* V$_2$Mn(0001) slab [P$\bar{3}$m1], film thickness 7.8 Å: PBE (remark: doubtful) workfunction 3.8 eV
* SnPb$_2$Mg$_3$Se$_6$ [C2/m]: PBE0@PBE calculated bandgap 1.6 eV
* NbMoS$_2$Se$_2$ [P3m1], W incorporated on the Mo sublattice, 1/4 substitution: PBE+D3(BJ) substitution energy 0.3 eV
* Si$_3$C [R3m]: LDA (remark: doubtful: it includes the strain energy of another functional's geometry) E$_f$ 0.3 eV per atom
* MgCrO4 [I41/amd]: MACE-MPA-0 (machine-learned potential) mean atomic volume 12 A^3/atom [experiment: MgCrO4 (Cmcm): volume = 11.78 Å³/atom (diffraction)]
* Janus PtSSe [P3m1], 2D sheet, 2 layers thick: MS2 calculated bandgap 0.5 eV
* HfSiC$_2$(11$\bar{2}$0) slab [P3m1], film thickness 8.3 Å: PBE surface energy 1.5 J/m^2
* TaNb$_2$VO$_8$ [C222]: SevenNet-0 (machine-learned potential) (remark: doubtful: it relaxed to a cell whose proportions differ from the given one's by over 8%) bulk modulus K 131 GPa
* WHfS$_4$ [Pmma]: PBE+D3(BJ) theoretical density 7.079 g/cc, mean NN distance 2.445 Å, unit-cell parameter a 11.98 Å, unit-cell edge length b 3.290 Å, unit cell dimension c 5.837 Å, average distance from Hf to its 6 nearest neighbors 2.529 Å
* WC [Cmcm]: r²SCAN (remark: doubtful: it includes the strain energy of another functional's geometry) E$_f$ 0.3 eV per atom [experiment: WC (P-6m2): formation enthalpy = -37.7 kJ/mol, or -0.195 eV/atom (298 K)]
* GaSbSe$_2$Te [R3m], 2D sheet, number of layers: 1: PBE+D3 (remark: doubtful) conduction band minimum below the vacuum level 5.3 eV
* CsCl-type LiAg [Pm$\bar{3}$m]: r²SCAN E$_f$ -0.2 eV per atom
* Cd2HgS3 [Cmc21]: rev-vdW-DF2 E$_f$ -0.6 eV per atom
* Mn$_3$Ir(0001) slab [P6$_3$/mmc], film thickness 8.0 Å: LDA (remark: doubtful: it includes the strain energy of another functional's geometry) surface energy 3.5 J/m^2
* Si, Ge at a substitutional site, 1/54 substitution: r²SCAN substitution energy 0.1 eV
* GeSi$_3$C$_3$Sn(010) slab [Cm], film thickness 6.9 Å: PBE (remark: doubtful: it includes the strain energy of another functional's geometry) surface energy 1.6 J/m^2